Simulation summary

1. MgO (magnesia) [#216], (110) face, d_slab = 11.4 Å: GGA-PBE E_vac − E_CBM 2.68 eV [measured: MgO (Fm-3m): electron affinity = 1 eV]
2. Ga2InP3 [#119], neutral O_{i}, 30-atom host supercell, chemical potentials taken from the elemental phases: r²SCAN ΔEf -1.38 eV
3. rock-salt CsCl [Fm-3m], (110) surface, 12.2 Å film: GGA-PBEsol E_vac − E_CBM 1.25 eV
4. rock salt indium(III) arsenide(001) surface [#225], d_slab = 14.1 Å: rSCAN work function φ 4.72 eV [measured: InAs (F-43m): work function = 4.55 eV (300 K, photoelectric emission)]
5. InCl (indium monochloride) [#63]: r²SCAN volume 29.4 A^3/atom [measured: InCl (P213): volume = 29.56 Å³/atom (diffraction)]
6. TeO3 [R-3c], (11-20) surface, 12.6 Å film: GGA-PBE VBM depth below vacuum 8.59 eV
7. Sn2Zr2S5Se3 [#8], neutral Se_{Sn} (next to 5 S and 1 Se), 24-atom host supercell, chemical potentials taken from the elemental phases: SCAN (remark: doubtful: it includes the strain energy of another functional's geometry) ΔEf 1.96 eV
8. fluorite-type PtAl2 [Fm-3m], (110) surface, 8.4 Å film: PW91 (remark: doubtful) DOS within ~0.2 eV of EF 0.448 states/eV per atom
9. InSbTe3, neutral V_{Te} (next to 2 In and 1 Sb) in a sheet, 20-atom host supercell, chemical potentials taken from the elemental phases: GGA-PBE (remark: doubtful: it includes the strain energy of another functional's geometry) ΔEf 1.07 eV
10. W2MoS6, neutral S vacancy (next to 2 Mo and 1 W) in a sheet, 27-atom cell: HSE06@PBE calculated largest energy gap near the Fermi level 1.503 eV, calculated HOMO-LUMO energy gap ΔEHL 1.503 eV
11. fcc cobalt metal(001) surface, d_slab = 3.5 Å: GGA-PBEsol surface energy γ 2.88 J/m2 [measured: Co (Fm-3m): mean surface energy = 1.95 J/m² (solid-vapour, near melting point)]
12. PbSiGe2 [#160], neutral Pb_{Si}, 28-atom simulation cell: revPBE DOS within ~0.4 eV of EF 0.132 states/eV per atom
13. Bi2Sb2TeSe5, free-standing 2D crystal: GGA-PBE heat of formation -0.27 eV/atom
14. Janus PtSSe [P3m1], sheet, 2 layers: LDA calculated bandgap energy 0.28 eV
15. Cs2Na2SiO4 [P-1]: GGA-PBE heat of formation -2.00 eV/atom
16. MoTi3N2(010) surface [#44], d_slab = 8.3 Å: r²SCAN DOS within ~0.2 eV of EF 0.790 states/eV per atom